r2SCAN+rVV10 gives Cs2RbMnCl6 (P-1, No. 2) a ρ of 3.32 g cm⁻³, an E_hull (compound itself excluded from the hull) of 17 meV/atom and an E_coh per atom of 3.39 eV atom⁻¹. DFT (r2SCAN) predicts that La4CuMn3O12 (P-1, No. 2) has a largest atomic magnetic moment of 3.24 μB, a saturation magnetic polarisation J_s of 0.49 T, an abs((N_↑ − N_↓)/(N_↑ + N_↓)) at E_F of 100 % and a ferromagnetic stabilization energy relative to the lowest competing magnetic order of -31 meV per magnetic atom. DFT (r2SCAN) gives spinel CdCr2O4 (Fd-3m, No. 227) a volume of 11 Å3/atom. Experiment gives CdCr2O4 (Fd-3m) a volume of 11.34 Å³/atom (diffraction). r2SCAN+U gives Co3MnO4 (I-42m) a calculated minimum direct energy gap of 1.53 eV.